DFT results

WZ InAs (-1% strain applied along the [1-100] axis) was studied in DFT (PBE), where its atomic volume equals 29.5 Å³/atom. When unstrained InAs (F-43m) is measured, the volume is 27.79 Å³/atom (diffraction).

Within EDIP (force field), 6H-SiC (space group P63mc) (started as P63mc (form 2)) is found to have an atomic volume of 10.4 Å³/atom. When SiC (P63mc) is measured, the volume is 10.36 Å³/atom (6-layer polytype, diffraction).

VSnS4 (space group P-3m1) (+2% uniaxial strain along [1-100]) was studied in PBE+D3(BJ), where its atomic volume equals 19.8 Å³/atom.

Within DFT (r2SCAN), rock-salt HfN is found to have an atomic volume of 11.5 Å³/atom. Experimentally, HfN (Fm-3m) has a volume of 11.53 Å³/atom (diffraction).

Ag2AlGaS4 (space group I-4) was studied in DFT (PBEsol), where its atomic volume equals 20.8 Å³/atom.

trigonal Ti3W3Al2C4 (space group P-3m1, no. 164) (-1.5% isotropic strain within the (10-10) plane) was studied in DFT (PBE), where its atomic volume equals 12.1 Å³/atom.

Within DFT (PBEsol), trigonal ScMn2Sb2 (space group P-3m1, no. 164) (-1.2% isotropic strain within the (0001) plane) is found to have an atomic volume of 20.9 Å³/atom.

Within r2SCAN+D3(BJ), triclinic Be4I5Br3 (space group P1, no. 1) (-0.5% isotropic strain within the (001) plane) is found to have an atomic volume of 31.8 Å³/atom.

Within MACE-MPA-0 (machine-learned potential), TiMo (space group R-3m) is found to have an atomic volume of 16.1 Å³/atom.

monoclinic NbTi3Si3Ge (space group Pm, no. 6) was studied in PET-OMat-S (machine-learned potential), where its atomic volume equals 15.4 Å³/atom.

orthorhombic Hf4Ti4Si5 (space group Cmmm, no. 65) (+1.5% isotropic strain within the (001) plane) was studied in MACE-MPA-0 (machine-learned potential) (remark: doubtful: it relaxed to a cell whose proportions differ from the given one's by over 8%), where its atomic volume equals 18.4 Å³/atom.

Within PET-OMat-S (machine-learned potential), orthorhombic HfTiN2 (space group Pmmn, no. 59) (+1.5% isotropic strain within the (001) plane) is found to have an atomic volume of 11.0 Å³/atom.